Calculated properties

[PBEsol] BaSr4Ca (P4/mmm, #123): lowest optical phonon at the zone centre (negative if imaginary) = 50.61 cm⁻¹
[r²SCAN] Cs2SrSn2S4 (C2/m, #12): hole mass (harmonic mean over directions) = 0.672 m_e, highest zone-centre vibration of the computed cell = 296.1 cm⁻¹
[LDA] AgAl3P2Se2 (P-4m2, #115): volume = 21.8 Å³/atom
[HSE06] Mg2Zn4Sb3As (Cm, #8) (remark: doubtful: it includes the strain energy of another functional's geometry): formation energy = -0.25 eV/atom
[r²SCAN] HfZr5Rh4Cu2 (I4mm, #107), +3% biaxial strain parallel to (110): theoretical band gap = 0.00 eV
[MACE-MPA-0 (machine-learned potential)] Na2TaNbO6 (Imm2): volume = 12.9 Å³/atom
[PBEsol] In2GaN3 (P-3m1, #164): shear modulus (Hill average) = 94.92 GPa, Young's modulus (Hill average) = 244.4 GPa, elastic constant C11 = 322.9 GPa, elastic constant C12 = 151.8 GPa, elastic constant C13 = 96.82 GPa
[TASK] Mg2Ga2Se3Te2 (P-3m1, #164): electron effective mass = 0.30 m_e
[PET-MAD-S 1.6 (machine-learned potential)] V3Te4 (P63/m, #176): formation energy = -0.33 eV/atom
[rMS-RPBEl] YAg2Al (P63/mmc), on the lattice of YPd2Al: density of states within about 0.2 eV of the Fermi level = 0.547 states/eV per atom
[r²SCAN] Mg2ScPb (P4/mmm): lowest optical phonon at the zone centre (negative if imaginary) = 122.2 cm⁻¹
[r²SCAN] chalcopyrite ZnSnP2, +1.6% biaxial strain parallel to (100) (remark: without LO-TO splitting): highest zone-center phonon = 348 cm-1
[MS-B86bl] Ca2ZrMnO6 (Fm-3m, #225) (remark: not the ground state): largest spin moment on one atom = 2.717 μB
[optB88-vdW] LaIr2B2N (I4/mmm, #139), -0.8% [001] uniaxial strain: volume = 13.1 Å³/atom
[r²SCAN] In2Ga3As2Sb3 (Imm2, #44) (remark: without LO-TO splitting): highest zone-center phonon = 235 cm-1
[AM05] TaNO (C2/m, #12), -0.8% biaxial strain parallel to (001): theoretical band gap = 2.19 eV [measured: unstrained TaNO (C2/m): optical gap 2.15 eV (roughly, at an unstated temperature)]
[HSE06] MnTlSn (I4mm, #107) (remark: doubtful: it relaxed to a cell whose proportions differ from the given one's by over 8%): theoretical band gap = 0.00 eV
[HSE06] ScSeF (Cmcm, #63) (remark: doubtful: it includes the strain energy of another functional's geometry): formation energy = -2.87 eV/atom
[SCAN] Po3Se4S2 (P1, #1) (remark: doubtful: it includes the strain energy of another functional's geometry): formation energy = 0.03 eV/atom
[HSE12] CoPt2Ni (P2/m), +2.4% biaxial strain in the (001) plane, other dimensions held: magnetic moment = 0.90 μB/atom
[r²SCAN] Cu2ZnSiS4 (Pmn21), -1.5% biaxial strain in the (001) plane (remark: without LO-TO splitting): highest zone-center phonon = 530 cm-1
[LDA] SrAgZnGa (Cm, #8): theoretical band gap = 0.00 eV
[PET-OMat-S (machine-learned potential)] InAl4As4Sb (R3m, #160): elastic constant C44 = 28.45 GPa, Poisson's ratio (Hill average) = 0.262, Vickers hardness (empirical estimate) = 4.931 GPa, longitudinal speed of sound in a polycrystal = 4.954 km/s, transverse speed of sound in a polycrystal = 2.814 km/s, elastic Debye temperature = 314.6 K
[HSE12] In4PN2Sb (P-4m2, #115): theoretical band gap = 0.00 eV
[rVV10] CoAsO4 (C2/m), -1.2% biaxial strain in the (100) plane (remark: without LO-TO splitting): highest zone-center phonon = 644 cm-1
[r2SCAN+rVV10] Zr3SSeTe4 (P3m1) (remark: without LO-TO splitting): highest zone-center phonon = 283 cm-1
[HSE06] Gd3GaO6 (R3, #146): theoretical band gap = 5.39 eV
[PBEsol] In7As6Sb (R3m, #160): bulk modulus = 53 GPa
[PET-OMat-S (machine-learned potential)] V3Mn (Cmmm): formation energy = -0.10 eV/atom
[r²SCAN] BaAg2O2 (I41/amd, #141): volume = 18.5 Å³/atom
[SG4] Hg4STeSe2 (Cm): shear modulus (Hill average) = 12.70 GPa, Young's modulus (Hill average) = 34.85 GPa, highest zone-centre vibration of the computed cell = 243.0 cm⁻¹, Poisson's ratio (Hill average) = 0.372, longitudinal speed of sound in a polycrystal = 2.805 km/s, transverse speed of sound in a polycrystal = 1.267 km/s
[HSE06+D3] XeF2 (I4/mmm, #139) (remark: without LO-TO splitting): highest zone-center phonon = 521 cm-1